DFT results

MnNi (P4/mmm) | PBEsol | cell volume per atom 11.1 A^3/atom; vs experiment: volume 11.89 Å³/atom (diffraction)